Calculated properties

NiAuIn<sub>4</sub> (space group P4/mmm, no. 123) by r2SCAN -> volume 21.5 Å³/atom
Lu<sub>2</sub>O<sub>3</sub> (space group R-3c, no. 167) by r²SCAN+D3(BJ) -> calculated band gap 4.60 eV; vs observed: Lu2O3 (Ia-3): band gap 5.79 eV (optical spectra)
CrMo2CN2 (space group P-6m2), P substituting for N, 1 in 8 by r²SCAN+rVV10 -> density of states within about 0.4 eV of the Fermi level 0.378 states/eV per atom, spin polarisation near the Fermi level 34.56 %, net spin moment of the cell 6.6 μB, largest spin moment on one atom 2.197 μB
In3Ga2Al3As8 (space group Cm) by HSE06 -> calculated widest gap near the Fermi level 1.010 eV, calculated gap between filled and empty levels 1.010 eV
Zr<sub>2</sub>Ni<sub>2</sub>GeSb (space group Fdd2, no. 43) by optB88-vdW -> density of states within about 0.4 eV of the Fermi level 0.413 states/eV per atom
Zr<sub>2</sub>N<sub>2</sub>O (space group C2/m, no. 12) by PBEsol -> volume 13.7 Å³/atom
InAl<sub>2</sub>As<sub>3</sub> (space group Cmc2<sub>1</sub>, no. 36) by r2SCAN -> calculated band gap 1.75 eV
CoPd<sub>2</sub> (space group I4/mmm, no. 139) by PBEsol -> density of states within about 0.2 eV of the Fermi level 0.949 states/eV per atom, mean Fermi velocity 3.820 10⁵ m/s, spin polarisation near the Fermi level -66.58 %, shear modulus (Hill average) 90.91 GPa, Young's modulus (Hill average) 238.1 GPa, elastic constant C11 357.7 GPa